Computed values

When Sn2GeSi (Pmm2, No. 25) is calculated with PET-MAD-S 1.6 (machine-learned potential), the shear modulus (Hill average) is 28.52 GPa and the Young's modulus (Hill average) is 72.65 GPa.

We ran SevenNet-0 (machine-learned potential) on Zn5CdMg2O8 (R3m, No. 160) and found that its shear modulus (Hill average) is 34.64 GPa, its Young's modulus (Hill average) is 94.69 GPa, its elastic constant C11 is 177.8 GPa, its elastic constant C12 is 89.46 GPa, its elastic constant C13 is 80.55 GPa and its elastic constant C33 is 210.3 GPa.

We ran PET-OMAD-S (machine-learned potential) on In3GaP4 (P-43m) and found that its shear modulus (Hill average) is 32.16 GPa, its Young's modulus (Hill average) is 83.19 GPa, its elastic constant C11 is 95.56 GPa, its elastic constant C12 is 52.90 GPa, its elastic constant C44 is 42.35 GPa and its Poisson's ratio (Hill average) is 0.293.

When zinc chromite (I41/amd, No. 141) is calculated with PET-OMat-S+D3(BJ) (machine-learned potential) (remark: doubtful), the shear modulus (Hill average) is 84.21 GPa, the Young's modulus (Hill average) is 217.9 GPa, the Poisson's ratio (Hill average) is 0.294, the longitudinal speed of sound in a polycrystal is 7.466 km/s, the transverse speed of sound in a polycrystal is 4.035 km/s and the elastic Debye temperature is 608.4 K.

We ran MACE-MPA-0 (machine-learned potential) on PtNa4O4 (I4/m, No. 87) and found that its shear modulus (Hill average) is 17.16 GPa, its Young's modulus (Hill average) is 44.79 GPa, its elastic constant C11 is 49.17 GPa, its elastic constant C12 is 17.90 GPa, its elastic constant C13 is 35.48 GPa and its elastic constant C33 is 111.6 GPa.

We ran r²SCAN+rVV10 on PbCl2 (P3m1) and found that its shear modulus (Hill average) is 7.47 GPa, its Young's modulus (Hill average) is 19.79 GPa, its elastic constant C11 is 39.60 GPa, its elastic constant C12 is 20.35 GPa and its elastic constant C13 is 16.23 GPa. Experiment gives PbCl2 (orthorhombic, Pnma) a shear modulus of 10.24 GPa (298 K, Hill average of single-crystal constants, Brillouin scattering elastic constants).

When K8Te3Se (Pm-3m, No. 221) is calculated with MACE-MPA-0+D3(BJ) (machine-learned potential), the shear modulus (Hill average) is 6.29 GPa, the Young's modulus (Hill average) is 16.18 GPa, the elastic constant C11 is 21.91 GPa, the elastic constant C12 is 7.96 GPa, the elastic constant C44 is 5.87 GPa and the Poisson's ratio (Hill average) is 0.286.

We ran PET-OMAD-S+D3(BJ) (machine-learned potential) on SnZrCl8 (P2, No. 3) and found that its shear modulus (Hill average) is 7.83 GPa, its Young's modulus (Hill average) is 19.61 GPa and its Poisson's ratio (Hill average) is 0.252.

When GaScSi2O7 (C2, No. 5) is calculated with MACE-MPA-0 (machine-learned potential), the shear modulus (Hill average) is 67.86 GPa, the Young's modulus (Hill average) is 177.3 GPa, the Poisson's ratio (Hill average) is 0.306, the longitudinal speed of sound in a polycrystal is 7.984 km/s, the transverse speed of sound in a polycrystal is 4.221 km/s and the elastic Debye temperature is 627.7 K.

We ran PET-OMat-S (machine-learned potential) on VTaCN (P4/mmm, No. 123) and found that its shear modulus (Hill average) is 169.6 GPa, its Young's modulus (Hill average) is 424.1 GPa, its elastic constant C11 is 471.2 GPa, its elastic constant C12 is 225.4 GPa, its elastic constant C13 is 121.2 GPa and its elastic constant C33 is 673.1 GPa.

When LuMg2 (P63/mmc, No. 194) is calculated with MACE-MPA-0 (machine-learned potential), the shear modulus (Hill average) is 11.93 GPa, the Young's modulus (Hill average) is 32.78 GPa, the elastic constant C11 is 61.15 GPa, the elastic constant C12 is 49.77 GPa, the elastic constant C13 is 27.67 GPa and the elastic constant C33 is 62.74 GPa.

We ran MACE-MPA-0+D3(BJ) (machine-learned potential) on WNbKO6 (Imma, No. 74) and found that its shear modulus (Hill average) is 74.59 GPa, its Young's modulus (Hill average) is 179.5 GPa, its Poisson's ratio (Hill average) is 0.203, its longitudinal speed of sound in a polycrystal is 6.452 km/s, its transverse speed of sound in a polycrystal is 3.937 km/s and its elastic Debye temperature is 516.0 K.

When Hf2CaBaO6 (Fm-3m, No. 225) is calculated with MACE-MPA-0 (machine-learned potential), the shear modulus (Hill average) is 95.60 GPa, the Young's modulus (Hill average) is 240.7 GPa, the elastic constant C11 is 325.4 GPa, the elastic constant C12 is 86.70 GPa, the elastic constant C44 is 82.38 GPa and the Poisson's ratio (Hill average) is 0.259.

When zinc oxide is calculated with DFT-PBE, the shear modulus (Hill average) is 41.08 GPa, the Young's modulus (Hill average) is 111.4 GPa, the elastic constant C11 is 188.3 GPa, the elastic constant C12 is 107.4 GPa and the elastic constant C13 is 93.72 GPa. Experiment gives it a shear modulus of 44.2 GPa (zincite, polycrystal, 298 K, 99% dense, ultrasonic interferometry), a Young's modulus of 123 GPa, a C11 of 209.7 GPa (single crystal, 300 K), a C12 of 121.1 GPa (single crystal) and a C13 of 106.1 GPa (hexagonal).

We ran EAM (force field) on CuCoW6 (Pm-3, No. 200) and found that its shear modulus (Hill average) is 117.0 GPa, its Young's modulus (Hill average) is 305.4 GPa, its elastic constant C11 is 506.7 GPa, its elastic constant C12 is 138.5 GPa, its elastic constant C44 is 85.68 GPa and its Poisson's ratio (Hill average) is 0.305.

When Mg4SSe2Te (Pmm2, No. 25) is calculated with PET-OMAD-S+D3(BJ) (machine-learned potential), the shear modulus (Hill average) is 12.38 GPa and the Young's modulus (Hill average) is 34.20 GPa.